CsLiCoF4 (P4/mmm), at 1.5 GPa by DFT (PBE) → maximum site-projected spin moment 2.424 μB
ScSbSeTe2, two-dimensional (2D) nanosheet by PET-OMAD-S (machine-learned potential) → ΔHf -0.7 eV atom⁻¹
CuAu-I Ga0.5Al0.5As by DFT (PBE) → a 4.062 Å, c lattice constant 5.732 Å, density 4.328 g cm⁻³, mean nearest-neighbour (NN) spacing 2.483 Å, distance from arsenic to the closest atom in its first coordination shell 2.480 Å, maximum first-shell As–neighbour separation r_max 2.491 Å
GaP, -2% biaxial strain in the (110) plane by DFT (PBEsol) → computed band-gap energy 1.1 eV; vs observed: unstrained GaP (F-43m): band gap = 2.35 eV (an indirect gap, at 1.3 K)
Zn4TeSe3 (R3m) by MACE-MPA-0+D3(BJ) (machine-learned potential) → Voigt–Reuss–Hill shear modulus 22.87 GPa, Young's modulus (Voigt–Reuss–Hill average) 60.72 GPa, elastic modulus C11 95.85 GPa, elastic modulus C12 42.31 GPa, elastic modulus C13 36.31 GPa, elastic modulus C33 107.5 GPa
rutile GeO2 (P42/mnm) by DFT (PBE) (remark: doubtful) → static dielectric constant 16; vs observed: static permittivity = 14.5 (single crystal, in the basal plane, infrared reflectance)
Ge2SiN4 (P21/m), -1.6% biaxial strain in the (010) plane by DFT (PBE) → average in-plane stress (tensile positive) -7.224 GPa
Rb3BrI2 (P4/mmm), on the lattice of Cs3BrI2 by DFT-LDA (remark: without LO-TO splitting) → maximum zone-center phonon frequency (no LO-TO splitting) 94 cm^-1
ordered ZrS1.5Se0.5, two-dimensional (2D) nanosheet, on the lattice of Sn2S3Se by r2SCAN meta-GGA → mh* (harmonic average over directions) 0.251 m_0
TiO2 (anatase), -2.4% biaxial strain in the (001) plane by Buckingham (force field) → energy relative to the unstrained structure 18.23 meV/atom, average in-plane stress (tensile positive) -10.90 GPa
TiMoSi2 (R-3m) by DFT-LDA → density of states within about 0.2 eV of the Fermi energy 0.607 states/eV per atom, avg. Fermi velocity vF 3.532 10⁵ m/s
ordered In0.5Ga0.5S (R3m), on the lattice of InGaSe2 by DFT-LDA → computed Eg^dir 0.332 eV
ScFeLa2O6 (R-3), -1.5% uniaxial strain along [0001] by PET-OMat-S (machine-learned potential) → volume per atom 13 Å^3/atom
ordered Sn0.125Ge0.75Si0.125 (P3m1), +3% uniaxial strain along [0001], other dimensions held by DFT (PBEsol) → mean nearest-neighbour (NN) spacing 2.496 Å, distance from germanium to the closest atom in its first coordination shell 2.473 Å, maximum first-shell Ge–neighbour separation r_max 2.587 Å
Zn2SiO4 phase II by mBJ (remark: doubtful) → mh* (harmonic average over directions) 3.422 m_0
AlSc4YN6 (Cm) by r2SCAN meta-GGA → density 4.544 g cm⁻³, mean nearest-neighbour (NN) spacing 2.172 Å, a 13.90 Å, b lattice parameter 3.204 Å, c lattice constant 6.402 Å, interaxial angle β in the conventional cell 103.2 deg
ordered Ge0.5Sn0.5O2 (P-4m2) by DFT (PBEsol) (remark: doubtful) → static dielectric constant 75
CPb2O6 (C2) by MACE-MPA-0+D3(BJ) (machine-learned potential) → volume per atom 12 Å^3/atom
ordered NbW0.5Mo0.5 (Pmm2), +1% biaxial strain in the (001) plane by DFT (PBEsol) → density of states within about 0.2 eV of the Fermi energy 0.621 states/eV per atom
NiSr2B6O12 (R-3) by r2SCAN meta-GGA → total magnetic moment per atom 0.1 μ_B/atom
SnC2O6 (C222) by DFT (PBE) → average electron effective mass 0.62 m_0
NaInS2 (Pna21) by SevenNet-l3i5 (machine-learned potential) → K0 31 GPa
1T-TiSe2 by r2SCAN+rVV10 → volume per atom 22 Å^3/atom; vs observed: volume = 21.80 Å³/atom (diffraction)
Al3CuNi2 (Pm) by EAM (force field) (remark: doubtful: it relaxed to a cell whose proportions differ from the given one's by over 8%) → frequency of the lowest Γ-point optical mode (negative values denote imaginary frequencies) 80.92 cm^-1